Simulation summary

| crystal | symmetry | system | method | result | measured |
|---|---|---|---|---|---|
| orthorhombic CuAlS2 (copper aluminium disulphide) | Pna21, No. 33 | - | r²SCAN | calculated smallest valence-to-conduction band separation at the same k-point 2.39 eV | CuAlS2 (I-42d): band gap = 3.45 eV |
| orthorhombic KBiTi2O6 | Pmm2, No. 25 | - | r²SCAN | net magnetic moment μ 0.0 μB/atom | - |
| tetragonal ZnSb2 | P41212, No. 92 | - | HSE | net magnetic moment μ 0.0 μB/atom | - |
| monoclinic LaBiO4 | C2/c, No. 15 | - | r²SCAN | B_0 122 GPa | - |
| trigonal Sc3NbBe4Si4 | P-3m1, No. 164 | (01-14) facet | r²SCAN | work function 4.3 eV | - |
| rhombohedral SnAs2S2 | R-3m, No. 166 | - | rev-vdW-DF2 | average volume per atom 23 Å3/atom | - |
| rhombohedral Ti2AlC | R-3m, No. 166 | - | r²SCAN | modulus of rigidity 111 GPa; modulus of elasticity 266 GPa | Ti2AlC (P63/mmc): shear modulus = 118 GPa (polycrystal, ultrasonic speeds of sound), Young's modulus = 277 GPa (polycrystal, ultrasonic speeds of sound) |
| orthorhombic MgSiP2 (magnesium silicon diphosphide) | Pna21, No. 33 | - | HSEsol | calculated bandgap 2.5 eV | MgSiP2 (I-42d): band gap = 2.2 eV |
| orthorhombic CaMg5Au | Cmcm, No. 63 | - | r²SCAN | ρ 3.65 g cm⁻³; E_compound − E_competing phases 12 meV atom⁻¹; cohesive energy per atom 2.30 eV/atom; density of states at the Fermi level 0.43 per eV per atom | - |
| trigonal Mn3Ta6O11 | P-3m1, No. 164 | - | r2SCAN+U | formation energy -2.5 eV/atom | - |
| hexagonal ScBeSi | P63/mmc, No. 194 | (10-12) facet | r²SCAN | surface energy per unit area 1.7 J/m² | - |
| orthorhombic K3VO4 (tripotassium orthovanadate) | Pnma, No. 62 | - | r2SCAN+U | B_0 38 GPa | - |